DFT results

TiSiO4 in Cmmm, -2.25% uniaxial strain along [100] by rigid-ion Morse (force field) -> cell volume per atom 9.3 Å³ per atom
LiNZn in F-43m, #216 by DFT (LDA) -> cell volume per atom 9.2 Å³ per atom [experimental value: volume 9.67 Å³/atom (diffraction)]
AlAs3GaIn in P3m1, #156 by PBE+D3 -> formation energy from the elements -0.32 eV/atom
PbSe, two-dimensional crystal by hybrid DFT (HSE06) -> calculated E_g 1.70 eV
GaB3P4 in P-43m by PET-OMAD-S (machine-learned potential) -> formation energy from the elements -0.24 eV/atom
AsK2O6Ta in Fm-3m, #225 by DFT-PBEsol -> static ε_r 27.9
Ag2BiGaO4 in P-3m1 by DFT (r2SCAN) -> a 3.247 Å, unit cell dimension c 12.96 Å, mass per unit volume 7.838 g/cm³, average nearest-neighbor distance 2.110 Å
Sc4InN5 in R-3m, +2% biaxial strain in the (0001) plane by DFT (r2SCAN) -> perpendicular strain ε_⊥ along the (0001) normal -0.893 %